Calculated properties

[vdW-DF3-opt2] 1T-germanium diiodide: atomic volume = 35.2 A^3/atom [observed: GeI2 (P-6m2): volume 32.94 Å³/atom (diffraction)]